Formula & Space group & Case & measured & Method & Remark & Result \\
\hline
Zr$_3$NiO & Cmcm & ε$_{biax}$ = +2.25% in the (010) plane, all other strains zero & - & DFT-r2SCAN & - & calculated E$_{gap}$ 0.00 eV \\
ordered Sr$_2$AsCl$_{0.5}$Br$_{0.5}$ & P-1 & ordered P-1 structure & - & DFT-r2SCAN & - & electron effective mass 0.45 mₑ \\
BaVNiP$_2$ & I-4m2 & - & - & DFT-PBEsol & - & ΔE$_f$ -0.94 eV atom⁻¹ \\
Ga$_2$SSe$_2$ & R3m & - & - & SevenNet-l3i5 (machine-learned potential) & doubtful: it includes the strain energy of another functional's geometry & ΔE$_f$ -0.44 eV atom⁻¹ \\
MgSnN$_2$ (magnesium tin nitride) & Cm & - & - & DFT-PBEsol & without LO-TO splitting & top zone-centre optical mode 657 cm-1 \\
CdInAsS & R3m & - & - & DFT-PBEsol & - & volume 26.6 Å³ per atom \\
MgV$_2$O$_5$ & Cmcm & under 9 GPa pressure & - & DFT-PBEsol & - & net spin moment 0.25 μ_B/atom \\
TaCo$_4$Ga$_3$ & I4/mmm & - & - & PET-OMat-S (machine-learned potential) & without LO-TO splitting & top zone-centre optical mode 246 cm-1 \\
ordered Hf$_{0.75}$Ti$_{0.25}$SSe & P-3m1 & (0001)-plane biaxial strain: +1% & - & TASK & - & calculated E$_{gap}$ 0.48 eV \\
tetragonal perovskite barium titanium oxide & - & - & band gap 3.3 eV (n-type) & DD-RSH-CAM & - & calculated E$_{gap}$ 4.40 eV \\
In2Sn7 & P-31m & - & - & DFT-HSE06 & doubtful: it includes the strain energy of another functional's geometry & ΔE$_f$ 0.13 eV atom⁻¹ \\
C$_4$H$_6$N$_4$O$_3$Se$_2$ & P-1 & (100)-plane biaxial strain: -0.8% & - & rVV10 & - & E(ε) − E(0) 0.121 meV/atom; mean biaxial stress (tension positive) -0.181 GPa \\
Nb$_3$Ni$_2$AgAl$_{15}$ & Cm & - & - & DFT-PBEsol & - & density of electronic states g(E) within roughly 0.4 eV on either side of the Fermi level 0.455 states/eV per atom \\
C$_2$Cl$_{16}$Si$_6$ & P-1 & under 3 GPa pressure & - & GAM & - & electron effective mass 1.08 mₑ \\
KTlCl$_2$ & R-3m & - & - & SevenNet-0 (machine-learned potential) & - & volume 33.5 Å³ per atom \\
Cs$_2$HI & P4/mbm & (001)-plane biaxial strain: +0.5% & - & DFT-PBEsol & - & calculated E$_{gap}$ 2.79 eV \\
Ti2MnRh2CuGa2 & P-4m2 & - & - & HSE12+SOC & - & density of electronic states g(E) within roughly 0.2 eV on either side of the Fermi level 0.221 states/eV per atom \\
RbLiTeBr$_4$Cl$_2$ & C2 & using the CsLiTeBr$_4$Cl$_2$ cell parameters & - & MGGAC & - & calculated E$_{gap}$ 3.23 eV \\
WV$_3$O$_8$ & Cmmm & (001)-plane biaxial strain: +1% & - & DFT-PBEsol & - & net spin moment 0.36 μ_B/atom \\
Ca$_5$Pb$_4$Al & P4/mmm & - & - & DFT-PBEsol & - & bulk modulus B$_0$ 39 GPa \\
Ga$_2$Al$_2$N$_3$P & Cm & +1% strain applied along the [001] axis & - & DFT-r2SCAN & - & lattice constant a 12.31 Å; b 3.310 Å; length of lattice vector c 5.795 Å; ρ 4.234 g/cm^3; ⟨d$_{NN}$⟩ 1.982 Å; shortest N–X distance (X in the first shell) 1.918 Å \\
Ag$_5$Cu$_3$ & P4/mmm & - & - & PET-MAD-S 1.6 (machine-learned potential) & - & ΔE$_f$ 0.05 eV atom⁻¹ \\
Al$_2$STe$_2$ & Imm2 & - & - & r2SCAN+D3(BJ) & - & directional harmonic mean hole mass ⟨1/m$_h$*⟩⁻¹ 0.619 mₑ \\
In$_2$Sc$_3$Ga$_2$P$_7$ & I4mm & - & - & DFT-r2SCAN & - & density of electronic states g(E) within roughly 0.4 eV on either side of the Fermi level 0.314 states/eV per atom \\
Ba2BiTaO6 & C2/m & -1.5% biaxial strain in the (010) plane & Ba2BiTaO6 (R-3): band gap 3.2 eV (film, 40 nm, optical absorption) & CAM-B3LYP & - & calculated smallest direct gap 6.542 eV \\
BaReF6 & R-3 & - & - & DFT-HSE06 & doubtful & electron effective mass 3.21 mₑ \\
Hf4ZrSSe9 & Cm & - & - & B3PW91 & - & calculated smallest direct gap 1.724 eV \\
ordered Mg$_{0.25}$Zn$_{0.75}$CN$_2$ & R-3m & - & - & DFT-r2SCAN & - & volume 10.7 Å³ per atom \\
Ag$_4$CuIn$_3$ & P3m1 & (11-20)-plane biaxial strain: +0.8% & - & DFT-r2SCAN & - & lattice constant a 3.119 Å; length of lattice vector c 18.32 Å; ρ 9.104 g/cm^3; ⟨d$_{NN}$⟩ 2.850 Å; shortest Cu–X distance (X in the first shell) 2.673 Å; maximum first-shell Cu–neighbour separation r$_{max}$ 2.743 Å \\
L10 PtMn & - & (100)-plane biaxial strain: +2% & - & AM05 & doubtful: the run may have ended in a false, metastable or unconverged electronic or spin state & density of electronic states g(E) within roughly 0.4 eV on either side of the Fermi level 0.618 states/eV per atom \\
K4WO5 & I4 & - & - & DFT-r2SCAN & - & volume 17.5 Å³ per atom \\
NbO2 & C2/m & - & NbO2 (tetragonal, I41/a): shear modulus 97.19 GPa (296 K, Hill average from single-crystal constants, ultrasonic pulse), Poisson's ratio 0.319 (296 K, Hill average from single-crystal constants, ultrasonic pulse), longitudinal speed of sound 7.832 km/s (296 K, Hill average from single-crystal constants, ultrasonic pulse) & DFT-r2SCAN & - & density of electronic states g(E) within roughly 0.4 eV on either side of the Fermi level 0.266 states/eV per atom; Voigt–Reuss–Hill shear modulus 59.40 GPa; aggregate Young's modulus Y (VRH) 160.8 GPa; ΔE relative to I41/a 43.70 meV/atom; Poisson's ratio (Hill) 0.353; longitudinal acoustic velocity (polycrystalline average) 7.159 km/s \\